Simulation summary

Formula & Space group & Functional & Calculated energy gap [eV] & lab value \\
\hline
ScTiAs & I4/mmm, tetragonal & r2SCAN & 0.00 & - \\
Pd$_{2}$RhTe$_{6}$ & P$\bar{3}$1m, trigonal & r2SCAN+rVV10 & 0.00 & - \\
MgAuF$_{5}$ & P$\bar{1}$, triclinic & r2SCAN & 2.76 & - \\
C22H32N2O5 & P1 & HSE06 & 5.29 & - \\
NiAsO$_{4}$ & I4$_{1}$md, tetragonal & HSE06 & 1.36 & - \\
NiMnI$_{6}$ & C2/m, monoclinic & HSE06 & 0.00 & - \\
Ga2Ti7O6 & C2/m & HSE06 & 0.00 & - \\
C$_{14}$H$_{18}$N$_{6}$ & P$\bar{1}$, triclinic & HSE06 & 5.03 & - \\
HfNi4Rh & F-43m & r2SCAN & 0.00 & - \\
BiPaO$_{4}$ & I4$_{1}$/amd, tetragonal & HSE06 & 3.45 & - \\
CeHS & P6$_{3}$/mmc, hexagonal & HSE06 & 2.06 & - \\
ZnIn$_{2}$Se$_{4}$ & P3m1, trigonal & HSE06 & 0.70 & ZnIn2Se4 (I-4): band gap 1.82 eV \\
Sr$_{3}$Pd$_{7}$Sn$_{2}$ & R$\bar{3}$m, rhombohedral & r2SCAN & 0.00 & - \\
BaAgSeI & R$\bar{3}$m, rhombohedral & HSE06 & 2.42 & - \\
RbBeInF$_{4}$ & P2$_{1}$/m, monoclinic & HSE06 & 3.30 & - \\
Fr2Cu2TiTe4 & C222 & r2SCAN+rVV10 & 1.16 & - \\